r2SCAN meta-GGA predicts that the (10-11) La2GdO3 surface in P-3m1, No. 164 has a specific surface energy of 1.01 J m-2.
strained cells' stresses (r2SCAN) gives CaInBr3 in Cmcm, No. 63 a P-wave modulus M as provided to AMSET of 31 GPa.
r2SCAN meta-GGA gives CsBa2Bi2O7 in I4/mmm an enthalpy of formation of -1.86 eV per atom.
DD-r2SCANH with spin-orbit coupling gives ilmenite CdTiO3 in R-3 a calculated bandgap energy of 5.23 eV. When CdTiO3 (R-3) is measured, the band gap is 4.03 eV (film, 174.85 nm, UV-Vis transmission).
r2SCAN+DMFT at 600 K predicts that Sr3MnN3 in P63/m, No. 176 has a relative resistivity variation (assumed scattering rate 1/τ → 0.1/τ) of 45 % and an electronic thermal conductivity κe in the paramagnetic state at 600 K from DMFT of 2.7 W/(m·K).
r2SCAN+rVV10 gives Y5CuTe4 in I4/m, No. 87 a magnetic moment of 0.00 Bohr magnetons per atom.
r2SCAN meta-GGA predicts that Be2Sn2As3P in C2 has a calculated minimum direct band gap of 1.20 eV.
HSE06 hybrid DFT predicts that CuAl3As2Te2 in P-4m2, No. 115 has a calculated bandgap energy of 1.59 eV.